Computed values

FrTl2Cl3 in I4/mmm, neutral Fr vacancy, 30-atom cell; PBEsol; theoretical widest gap near the Fermi level: 3.016 eV; theoretical gap between filled and empty levels: 0.000 eV
Mo2SSe2Te in R3m, neutral S-on-Te antisite, 24-atom cell; HSE06; theoretical widest gap near the Fermi level: 0.835 eV; theoretical gap between filled and empty levels: 0.835 eV
Sr2TiO3F2 in P4/nmm, vanadium atom occupying a titanium lattice site, doped with 12.5% vanadium; HSE06; theoretical widest gap near the Fermi level: 3.033 eV; theoretical gap between filled and empty levels: 3.033 eV; net spin moment of the cell: 1 μB; largest spin moment on one atom: 0.769 μB; vs measured: undoped Sr2TiO3F2 (P4/nmm): band gap = 3.36 eV (powder, 295 K, diffuse reflectance)
caesium diuranate in C2/m; HSE06+SOC; theoretical widest gap near the Fermi level: 2.859 eV; theoretical gap between filled and empty levels: 2.859 eV
ordered HfS1.6Se0.4 in P3m1; HSE06+D3(BJ); theoretical widest gap near the Fermi level: 1.335 eV; theoretical gap between filled and empty levels: 1.335 eV; vs measured: HfS1.6Se0.4 (alloy, P-3m1): band gap = 1.73 eV (300 K, optical absorption edge)
CuIrS2 in P21/m, Ti substituting for Ir, 1 in 8; LC-ωPBE (remark: doubtful: the cell isn't fully relaxed); theoretical widest gap near the Fermi level: 6.962 eV; theoretical gap between filled and empty levels: 6.962 eV; net spin moment of the cell: 1 μB; largest spin moment on one atom: 0.872 μB
LiNbO3-type ZnTiO3 in R3c, In substituting for Ti, 1 in 14; HSE06 (remark: doubtful: the k-mesh, or the interpolation on it, may be too coarse); theoretical widest gap near the Fermi level: 4.525 eV; vs measured: undoped ZnTiO3 (R-3): band gap = 3.06 eV
kesterite CZGeS in I-4; TM; theoretical widest gap near the Fermi level: 0.847 eV; theoretical gap between filled and empty levels: 0.847 eV; vs measured: band gap = 2.25 eV (single crystal, spectroscopic ellipsometry at room temperature)
La2LuScO6 in P-6m2; HLE16; theoretical widest gap near the Fermi level: 2.600 eV; theoretical gap between filled and empty levels: 2.600 eV
ScGa3Al2N6 in P-4m2, neutral interstitial oxygen atom (O_i), 48-atom supercell; r²SCAN; theoretical widest gap near the Fermi level: 2.911 eV; theoretical gap between filled and empty levels: 2.911 eV
BaMo6Te6 in P-6, neutral Mo vacancy (site 1 of 2), 26-atom cell; HSE06 (remark: doubtful: the run may have ended in a false, metastable or unconverged electronic or spin state); theoretical widest gap near the Fermi level: 0.553 eV; theoretical gap between filled and empty levels: 0.000 eV
Al6AsSb5 in Cm, neutral missing antimony atom (V_Sb) (site 3 of 5), 48-atom supercell; LDA; theoretical widest gap near the Fermi level: 0.232 eV; theoretical gap between filled and empty levels: 0.000 eV
ZnAl2SnN4 in Pm; PBEsol; theoretical widest gap near the Fermi level: 0.789 eV; theoretical gap between filled and empty levels: 0.789 eV
BaVF6 in R-3m; r2SCANh; theoretical widest gap near the Fermi level: 2.481 eV; theoretical gap between filled and empty levels: 2.246 eV; largest spin moment on one atom: 0.842 μB
rhombohedral potassium metaniobate in R3m, rhombohedral, rubidium at the potassium position, 1 out of 7; DD-r2SCANH; theoretical widest gap near the Fermi level: 4.409 eV; theoretical gap between filled and empty levels: 4.409 eV
InAl5As6 in C2; HISS; theoretical widest gap near the Fermi level: 2.345 eV; theoretical gap between filled and empty levels: 2.345 eV